{"compound": "As1 La2 S1", "space_group": "P4/mmm", "method": "r²SCAN", "density of states within about 0.2 eV of the Fermi level [states/eV per atom]": 0.386, "mean Fermi velocity [10⁵ m/s]": 6.625}
{"compound": "Ag3 Al6 In1", "space_group": "P-3m1", "method": "LAK", "remark": "doubtful", "density of states within about 0.2 eV of the Fermi level [states/eV per atom]": 0.301}
{"compound": "Ta3Pd2", "space_group": "I4/mmm", "system": "+1% biaxial strain in the (001) plane", "method": "r2SCAN-L", "density of states within about 0.2 eV of the Fermi level [states/eV per atom]": 0.735, "mean in-plane stress, positive in tension [GPa]": 2.629}
{"compound": "cubic perovskite strontium ferrate(IV)", "space_group": "Pm-3m", "system": "+3% biaxial strain in (110), no Poisson relaxation", "method": "rVV10", "density of states within about 0.2 eV of the Fermi level [states/eV per atom]": 0.254, "spin polarisation near the Fermi level [%]": -26.82, "largest spin moment on one atom [μB]": 2.880, "energy relative to the unstrained cell [meV/atom]": 22.04, "mean in-plane stress, positive in tension [GPa]": 9.926, "lab value": "unstrained SrFeO3 (perovskite, Pm-3m): ordered moment 2.7 μB (for Fe, 77 K, helical spin structure)"}
{"compound": "hcp Rh", "space_group": "P63/mmc", "system": "at 12 GPa", "method": "GGA-PBEsol", "density of states within about 0.2 eV of the Fermi level [states/eV per atom]": 1.524, "Drude plasma energy (mean over directions) [eV]": 8.797, "Drude plasma energy (in the basal plane) [eV]": 8.231, "Drude plasma energy (along c) [eV]": 9.831, "resistivity times mean free path, ρλ (mean over directions) [10⁻¹⁶ Ω m²]": 3.574, "resistivity times mean free path, ρλ (in the basal plane) [10⁻¹⁶ Ω m²]": 4.412, "lab value": "Rh (Fm-3m): product of resistivity and mean free path 4.5 10⁻¹⁶ Ω m² (film, by Fuchs' model, Fuchs-Sondheimer fit of resistivity against thickness); Rh (Fm-3m) at ambient pressure: plasma energy 4.16 eV (from infrared Drude fit, optical), plasma energy 5.19 eV (from infrared Drude fit, optical)"}
{"compound": "ordered Mg₀.₇₅Cd₀.₂₅", "space_group": "Fm-3m", "method": "SOGGA", "density of states within about 0.2 eV of the Fermi level [states/eV per atom]": 0.385, "mean Fermi velocity [10⁵ m/s]": 11.12}
{"compound": "Mg4RhAg", "space_group": "P4/mmm", "method": "AM05", "density of states within about 0.2 eV of the Fermi level [states/eV per atom]": 0.293}
{"compound": "Au1 Cu1 Dy2", "space_group": "Fm-3m", "method": "MS1", "density of states within about 0.2 eV of the Fermi level [states/eV per atom]": 4.212, "mean Fermi velocity [10⁵ m/s]": 0.877, "spin polarisation near the Fermi level [%]": -87.56, "largest spin moment on one atom [μB]": 4.562}
{"compound": "Au4 Mg3 Sn1", "space_group": "Im-3m", "method": "DFT-LDA", "density of states within about 0.2 eV of the Fermi level [states/eV per atom]": 0.310}
{"compound": "Heusler TiRu2Al", "space_group": "Fm-3m", "method": "HSE", "density of states within about 0.2 eV of the Fermi level [states/eV per atom]": 0.695, "mean Fermi velocity [10⁵ m/s]": 4.083}
{"compound": "Ba1 Ca1 Si2 Zn2", "space_group": "P-3m1", "method": "AM05", "density of states within about 0.2 eV of the Fermi level [states/eV per atom]": 0.224}
{"compound": "Ag1 Ca2 N1 Sr1", "space_group": "P4/mmm", "method": "DFT-LDA", "density of states within about 0.2 eV of the Fermi level [states/eV per atom]": 0.574, "Drude plasma energy (mean over directions) [eV]": 3.238, "Drude plasma energy (in the basal plane) [eV]": 3.242, "Drude plasma energy (along c) [eV]": 3.228, "resistivity times mean free path, ρλ (mean over directions) [10⁻¹⁶ Ω m²]": 22.36, "resistivity times mean free path, ρλ (in the basal plane) [10⁻¹⁶ Ω m²]": 22.53}
{"compound": "SiGe2", "space_group": "Pnnm", "method": "r2SCAN+rVV10", "density of states within about 0.2 eV of the Fermi level [states/eV per atom]": 0.294}
{"compound": "Sc2GeSe", "space_group": "R-3m", "method": "GGA-PBEsol", "density of states within about 0.2 eV of the Fermi level [states/eV per atom]": 0.247, "mean Fermi velocity [10⁵ m/s]": 5.108, "Drude plasma energy (mean over directions) [eV]": 2.921, "Drude plasma energy (in the basal plane) [eV]": 3.068, "Drude plasma energy (along c) [eV]": 2.602, "resistivity times mean free path, ρλ (mean over directions) [10⁻¹⁶ Ω m²]": 32.38}
{"compound": "Ta1 Te4 W1", "space_group": "R3m", "method": "r2SCAN+rVV10", "density of states within about 0.2 eV of the Fermi level [states/eV per atom]": 0.475}
{"compound": "Cu1 Pd2 Sn4", "space_group": "R-3m", "system": "shear strain of +5.4% between the [0001] and [1-100] directions", "method": "r2SCAN+SOC", "density of states within about 0.2 eV of the Fermi level [states/eV per atom]": 0.352}
{"compound": "LaNi2P2", "space_group": "I4/mmm", "system": "at 6 GPa", "method": "r²SCAN", "density of states within about 0.2 eV of the Fermi level [states/eV per atom]": 0.351}
{"compound": "Au1 Hf1 Nb1 Ta1", "space_group": "F-43m", "method": "rSCAN", "density of states within about 0.2 eV of the Fermi level [states/eV per atom]": 0.836, "mean Fermi velocity [10⁵ m/s]": 3.420}
{"compound": "Co2 Ni1 Pt1", "space_group": "I4/mmm", "system": "-3% biaxial strain in (100), no Poisson relaxation", "method": "LDA (VWN)", "density of states within about 0.2 eV of the Fermi level [states/eV per atom]": 1.128, "mean Fermi velocity [10⁵ m/s]": 2.995, "spin polarisation near the Fermi level [%]": -62.50, "largest spin moment on one atom [μB]": 1.675}
{"compound": "Nb2 Si1", "space_group": "I4/mcm", "method": "MS0", "density of states within about 0.2 eV of the Fermi level [states/eV per atom]": 0.613}
{"compound": "Co3 Fe2 Mn1", "space_group": "P4/mmm", "system": "-1.2% isotropic strain within the (110) plane", "method": "DFT-LDA", "density of states within about 0.2 eV of the Fermi level [states/eV per atom]": 0.354, "spin polarisation near the Fermi level [%]": 17.77, "largest spin moment on one atom [μB]": 3.289}
{"compound": "Mo1 Ta3 W4", "space_group": "Pmm2", "method": "WC", "density of states within about 0.2 eV of the Fermi level [states/eV per atom]": 0.825}
{"compound": "RbMoSeO6", "space_group": "P312", "method": "GGA-PBEsol", "density of states within about 0.2 eV of the Fermi level [states/eV per atom]": 0.196}
{"compound": "Ir1 Sr2", "space_group": "Fm-3m", "method": "MS2", "density of states within about 0.2 eV of the Fermi level [states/eV per atom]": 0.901, "mean Fermi velocity [10⁵ m/s]": 3.522}
{"compound": "Ag1 Au2 In2 Ni1", "space_group": "P-4m2", "method": "HSE", "density of states within about 0.2 eV of the Fermi level [states/eV per atom]": 0.365}
{"compound": "As1 Bi2 Ga1 In2", "space_group": "I-4m2", "method": "DFT-LDA", "density of states within about 0.2 eV of the Fermi level [states/eV per atom]": 0.110, "shear modulus (Hill average) [GPa]": 21.41, "Young's modulus (Hill average) [GPa]": 55.82, "elastic constant C11 [GPa]": 78.82, "elastic constant C12 [GPa]": 25.86, "elastic constant C13 [GPa]": 37.26}
{"compound": "Ge2 La2 Ta1 Zr1", "space_group": "Immm", "method": "optB88-vdW", "density of states within about 0.2 eV of the Fermi level [states/eV per atom]": 1.011}
{"compound": "Ta3HfC4", "space_group": "Pmmm", "system": "on the lattice of Ta3TiC4", "method": "SOGGA", "density of states within about 0.2 eV of the Fermi level [states/eV per atom]": 0.302}
{"compound": "orthorhombic nickel monosilicide", "space_group": "Pnma", "system": "+4.5% isotropic strain within the (001) plane", "method": "r²SCAN", "density of states within about 0.2 eV of the Fermi level [states/eV per atom]": 0.235, "energy relative to the unstrained cell [meV/atom]": 42.22, "mean in-plane stress, positive in tension [GPa]": 11.85}
{"compound": "Al1 Ga2 Ni2", "space_group": "P-3m1", "system": "+1% isotropic strain within the (0001) plane", "method": "HSE", "density of states within about 0.2 eV of the Fermi level [states/eV per atom]": 0.220, "mean in-plane stress, positive in tension [GPa]": 2.722}
{"compound": "Cs2AuCdI", "space_group": "P4/nmm", "method": "r²SCAN", "density of states within about 0.2 eV of the Fermi level [states/eV per atom]": 0.277}
{"compound": "Ag1 Cu3 In1 Mg1", "space_group": "R3m", "method": "HSE", "density of states within about 0.2 eV of the Fermi level [states/eV per atom]": 0.381}